Calculated properties

## CoAl3 in Cmcm
DFT-HSE06 results
average DOS within approximately ±0.4 eV of the Fermi level: 0.212 states/eV per atom

## Al5GaNP3As2 in Pm, No. 6
DFT-PBEsol results
enthalpy of formation: -0.5 eV per atom

## SnGe2Si3N8 in Pm, No. 6, In_Ge center (site 1 of 2), 1 in 4
optB88-vdW results
remark: doubtful: the moment doesn't fit the electron count, so bands are partly filled on this k-mesh
net spin magnetic moment per cell: 0.753 Bohr magnetons
largest local spin magnetic moment μ_spin: 0.355 Bohr magnetons

## In2AlN3 in Cm, neutral Cu interstitial, 36-atom cell, from the pure elements
DFT-r2SCAN results
ΔE_f: 3.9 eV

## double perovskite La2ZnRhO6
PET-OMat-S (machine-learned potential) results
mean atomic volume: 13 Å³ per atom
observed: volume = 12.50 Å³/atom (diffraction)

## IrPt8 (110) surface in I4/mmm, No. 139, 11.7 Å film
MACE-MPA-0 (machine-learned potential) results
specific surface energy: 2.0 J/m²

## LaPtAuAl5 in Imm2, No. 44
DFT-r2SCAN results
lattice parameter a: 4.162 angstrom
b lattice parameter: 7.302 angstrom
c lattice constant: 9.958 angstrom

## Co6PtNi2Al3 in C2/m, No. 12
DFT-HSE06 results
remark: doubtful: the cells may be in different spin or electronic states, so their differences needn't come from the stated change
average DOS within approximately ±0.4 eV of the Fermi level: 0.288 states/eV per atom
DOS spin polarization near E_F: -14.94 %
largest local spin magnetic moment μ_spin: 1.994 Bohr magnetons

## Hf3TiMo4N4 in I4mm, No. 107
MACE-MPA-0 (machine-learned potential) results
incompressibility: 271 GPa

## Na2NiO2 in Cmc2_1, No. 36
r2SCANh results
theoretical largest eigenvalue gap in the neighborhood of the Fermi level: 2.848 eV
theoretical HOMO-LUMO gap: 2.848 eV

## HgZn7S8 in Cm, No. 8, V_Zn^0 center (site 4 of 7), 32-atom cell
DFT-PBEsol results
theoretical largest eigenvalue gap in the neighborhood of the Fermi level: 1.569 eV
theoretical HOMO-LUMO gap: 0.000 eV

## Ni2Cu (001) surface in I4_1/amd, No. 141, 5.2 Å film
DFT-r2SCAN results
average nearest-neighbor distance: 2.435 angstrom
distance between the top and bottom atomic planes of the slab: 3.495 angstrom
shortest nearest-neighbor distance: 2.415 angstrom

## LaRuFeSi2 in I-4m2, No. 119
DFT-r2SCAN results
enthalpy of formation: -0.7 eV per atom

## SbAs3Te6 in P2_1/m, No. 11, Pb_As center (site 1 of 3), 1 in 12
HSE06+D3(BJ) results
theoretical largest eigenvalue gap in the neighborhood of the Fermi level: 0.372 eV
theoretical HOMO-LUMO gap: 0.000 eV

## Sr9Al8SnSi18 in C2/m, No. 12, far pair
DFT (LDA) results
average DOS within approximately ±0.4 eV of the Fermi level: 0.234 states/eV per atom

## TaW2Mo4 in I4mm, No. 107, W_Ta^0 center, 35-atom cell
DFT-HSE06 results
average DOS within approximately ±0.4 eV of the Fermi level: 0.348 states/eV per atom